First-principles data

PET-MAD-S 1.6 (machine-learned potential) predicts that Mo5Ge3 (I4/mcm, No. 140) (+0.8% equibiaxial strain in (001)) has an atomic volume of 15.2 Å^3/atom.
PET-OMAD-S (machine-learned potential) gives Ga3NAs2 (P3m1, No. 156) an atomic volume of 18.7 Å^3/atom.
revTPSS gives BeSnAs2 (R3m, No. 160) an atomic volume of 22.3 Å^3/atom.
PBE predicts that CoRh (P-6m2, No. 187) has an atomic volume of 12.9 Å^3/atom.
rev-vdW-DF2 gives Lu2Ge2O5 (P-3m1, No. 164) an atomic volume of 14.3 Å^3/atom.
PBE gives Pb2FeTaO6 (Pmm2, No. 25) (-1% equibiaxial strain in (010)) (remark: not the ground state) an atomic volume of 13.2 Å^3/atom.
PBEsol gives CoPb (Pm-3m) an atomic volume of 17.1 Å^3/atom.
PBEsol gives Sc2GaAlO6 (P-6m2) (-1.2% biaxial strain in the (11-20) plane) an atomic volume of 10.5 Å^3/atom.
PBE gives Ta3Mn2Co5B5 (Pmmn, No. 59) an atomic volume of 10.2 Å^3/atom.
LDA gives SbVBr8 (P2, No. 3) (-3% equibiaxial strain in (010)) an atomic volume of 27.5 Å^3/atom.
Tersoff (force field) gives ZnO (+0.75% equibiaxial strain in (0001)) an atomic volume of 11.9 Å^3/atom. In the lab, unstrained ZnO (P63mc) shows a volume of 11.90 Å³/atom (293 K, diffraction).
PBE gives tetragonal CuMnAs (+3% equibiaxial strain in (001)) an atomic volume of 15.1 Å^3/atom.